Compound & Space group & System & Functional & Remark & Volume [Å³ per atom] & experiment \\
\hline
RbCuTe & P4/nmm & -0.5% biaxial strain parallel to (001) & PET-OMAD-S (machine-learned potential) & - & 28.1 & - \\
Pb2MgMoO6 & I4/m & - & DFT-LDA & - & 12.2 & - \\
Sr$_3$ZrSn$_2$O$_9$ & Cmmm & - & DFT (PBEsol) & - & 13.7 & - \\
K$_2$CoNiF$_6$ & P4/mmm & - & MACE-MPA-0 (machine-learned potential) & - & 13.9 & - \\
HfTiV$_2$O$_8$ & P2 & at a pressure of 4.5 GPa & MACE-MPA-0 (machine-learned potential) & - & 12.0 & - \\
antimony(III) telluride (Sb$_2$Te$_3$) & R-3m & at a pressure of 6 GPa & CHGNet 0.3.0+D3(BJ) (machine-learned potential) & doubtful: it relaxed to a cell whose proportions differ from the given one's by over 8% & 28.4 & Sb2Te3 (R-3m) at ambient pressure: volume = 31.24 Å³/atom (diffraction) \\
orthorhombic strontium stannate & Pnma & - & DFT (PBEsol) & - & 13.2 & volume = 13.07 Å³/atom (diffraction) \\
La$_2$CdSe$_4$ & I-42d & - & DFT (PBE) & - & 26.9 & - \\
Na3Hg & Fm-3m & - & PET-OMat-S (machine-learned potential) & - & 29.6 & - \\
germanium carbide (GeC) & P6$_3$/mmc & at a pressure of 2 GPa & rev-vdW-DF2 & - & 15.2 & - \\
TiWO$_5$ & Pmm2 & under uniaxial strain of +0.8% in the [010] direction & PET-OMAD-S (machine-learned potential) & - & 13.1 & - \\
Hf$_3$Zr$_3$Al$_6$C$_{10}$ & P3m1 & at a pressure of 5 GPa & PET-OMat-S (machine-learned potential) & - & 11.8 & - \\